Q: What does DFT (PBEsol) give for LiNbRhTl [F-43m] (remark: without LO-TO splitting)?
A: The ω_max(Γ) is 402 1/cm.

Q: What does DFT (r2SCAN) give for B1 YN (remark: without LO-TO splitting)?
A: The ω_max(Γ) is 205 1/cm.

Q: What does optB88-vdW give for Au6Si2O7 [P2/c] (remark: doubtful: it includes the strain energy of another functional's geometry)?
A: The ΔEf is -0.91 eV atom⁻¹.

Task: estimate the SevenNet-l3i5 (machine-learned potential) result for Co7SnAl4 [P-3m1] (remark: without LO-TO splitting).
Answer: ω_max(Γ) 336 1/cm

Q: What does r2SCAN+rVV10 give for Zr3PtS4Te4 [P2/m]?
A: The average DOS within approximately ±0.4 eV of the Fermi level is 0.287 states/eV per atom.

Task: estimate the AM05 result for Au2CoSn [F-43m] (remark: doubtful: it includes the strain energy of another functional's geometry).
Answer: ΔEf 0.20 eV atom⁻¹

Q: What does DFT-LDA give for Pt2NiAl3 [P4/mmm]?
A: The ΔEf is -0.85 eV atom⁻¹.

Task: estimate the DFT (PBEsol) result for TaNb6WC4 [P3m1] (under 2 GPa).
Answer: average DOS within approximately ±0.4 eV of the Fermi level 0.446 states/eV per atom

Q: What does PBEsol+DMFT give for VCu7 [Fm-3m]?
A: The maximum long-time d-shell magnetic moment in the paramagnetic phase is 2.913 μ_B and the largest equal-time local magnetic moment of any d shell is 3.204 μ_B.

Task: estimate the DFT (r2SCAN) result for TaRu8 [I4/mmm].
Answer: cell length a 8.154 Å, c lattice constant 3.815 Å, theoretical density 12.96 g/cm³, mean distance to the closest neighbouring atom 2.645 Å, minimum first-shell coordination distance d_min of Ta 2.752 Å and maximum first-shell bond length around tantalum 2.756 Å

Q: What does hybrid DFT (HSE06) give for Pb2Sn2STe3 [P4mm]?
A: The absorption edge at α = 10 μm⁻¹ is 1.235 eV, the reflectivity at 589 nm is 58.79 %, the refractive index n (λ = 589 nm) is 5.436, the refractive index n (λ = 193 nm) is 1.169 and the k (193 nm) is 1.567.

Task: estimate the DFT (r2SCAN) result for MoCr3Al2C2 [P3m1].
Answer: K0 205 GPa

Q: What does SevenNet-0 (machine-learned potential) give for Cr4NiGaC2 [P-6m2]?
A: The ΔEf is -0.13 eV atom⁻¹.

Task: estimate the r2SCAN+D3(BJ) result for C14H16Cu2N8S4 [P-1].
Answer: volume per atom 10.7 Å^3/atom
In the lab, C14H16Cu2N8S4 (P-1) shows a volume of 11.05 Å³/atom (100 K, diffraction).

Task: estimate the HISS result for Pd2Ni2SnGe [C2/m].
Answer: volume per atom 14.4 Å^3/atom

Task: estimate the DFT (r2SCAN) result for ZrCo6Pb4Si2 [P-6m2].
Answer: average DOS within approximately ±0.4 eV of the Fermi level 0.770 states/eV per atom

Q: What does DFT (PBEsol) give for ScBi3Ru2O9 [C2/m] (under 15 GPa)?
A: The average DOS within approximately ±0.4 eV of the Fermi level is 0.482 states/eV per atom, the DOS spin polarization near EF is -13.10 % and the max. atomic spin moment ms is 0.349 μ_B.

Task: estimate the SevenNet-0+D3(BJ) (machine-learned potential) result for Ba2AgSbO6 [I4/m] (under uniaxial strain of +2.4% in the [001] direction, other dimensions fixed).
Answer: total energy per atom referenced to zero strain 3.086 meV atom⁻¹ and uniaxial stress (tension positive) 2.682 GPa

Q: What does DFT-LDA give for Cr3P4 [Immm]?
A: The average DOS within approximately ±0.2 eV of the Fermi level is 0.555 states/eV per atom.

Q: What does rev-vdW-DF2 give for SbAs5S3Se6 [Cm] (-1.5% uniaxial deformation along [100]) (remark: doubtful: the gap is so narrow that the bands may be inverted)?
A: The electron effective mass is 0.12 m₀.

Q: What does DFT (r2SCAN) give for Au4In3Sb [Pmmm] (remark: doubtful: the cells may differ in a second way, such as a distortion that only some of them made, so their differences needn't come from the stated change)?
A: The energy relative to the I4/mmm ordering is 6.916 meV atom⁻¹.

Q: What does r2SCAN+rVV10 give for Hf4NbS8Te2 [P3m1] (-1% uniaxial deformation along [11-20])?
A: The avg. transverse strain εT is 0.189 %.

Task: estimate the DFT-LDA result for LiH3NBr [P21] (remark: doubtful: it includes the strain energy of another functional's geometry).
Answer: ΔEf -0.98 eV atom⁻¹

Q: What does DFT (PBEsol) give for Ca4Sn2S3O5 [Pm]?
A: The volume per atom is 17.2 Å^3/atom.